Formula  Space group  Case  Theory  Remark  Result  measured
In2Ga2Se3Te  Cm  +2% biaxial strain in the (100) plane  rVV10  without LO-TO splitting  highest zone-center phonon 253 cm-1  -
Be3HgTe4  P-43m  +3% (110) biaxial strain  DFT-r2SCAN  -  calculated smallest direct gap 1.120 eV  -
LaMoO6Ra2  Fm-3m  -0.5% (001) biaxial strain  r²SCAN+SOC  -  volume 16.3 Å³/atom  -
As2SnTe4  R-3m  -  r²SCAN+rVV10  -  formation energy -0.06 eV/atom  -
BiTi2V  P4/mmm  -  DFT-PBEsol  -  elastic constant C13 82.15 GPa; elastic constant C33 216.1 GPa; elastic constant C44 45.66 GPa; Poisson's ratio (Hill average) 0.314; longitudinal speed of sound in a polycrystal 4.812 km/s; transverse speed of sound in a polycrystal 2.504 km/s  -
C40 Si2V  P6222  -  LDA (VWN)  -  density of states within about 0.2 eV of the Fermi level 0.584 states/eV per atom  -
chalcopyrite As2GeZn  -  +1.2% (001) biaxial strain  PET-OMAD-S (machine-learned potential)  -  volume 22.7 Å³/atom  unstrained As2GeZn (I-42d): volume = 22.40 Å³/atom (diffraction)
ordered In0.2Ga0.4Al0.4As  I-4m2  -  DFT-HSE06  -  lattice constant a 4.074 Å; lattice constant c 28.90 Å; density 4.727 g/cm³; mean distance to the nearest neighbour 2.483 Å; shortest distance from Ga to its first shell of neighbours 2.467 Å; longest distance from Ga to its first shell of neighbours 2.478 Å  -
Mg2PbGeP4  I-4  -  DFT-r2SCAN  -  density 3.878 g/cm³; mean distance to the nearest neighbour 2.423 Å; lattice constant a 5.854 Å; lattice constant c 11.30 Å; mean distance from the P site to its 4 nearest neighbours 2.510 Å  -
O3SiZn  R-3c  -  DFT-PBEsol  -  elastic Debye temperature 466.4 K  -
CuInTe2  I-42d  -  DFT-r2SCAN  without LO-TO splitting  highest zone-center phonon 170 cm-1  -
AlO6V3  R3  -  DFT-HSE06  not the ground state  largest spin moment on one atom 1.669 μB  -
MoNb2Ta4  Cmmm  -  PET-OMat-S (machine-learned potential)  -  volume 18.4 Å³/atom  -
Ca3S7SeZn5  P3m1  -  optB88-vdW  -  calculated band gap 1.39 eV  -
O11Sc2Si4  P-1  -  rVV10  -  volume 14.7 Å³/atom  -
Ga3BN3As  P3m1  -  DFT-PBEsol  -  lowest optical phonon at the zone centre (negative if imaginary) 46.19 cm⁻¹  -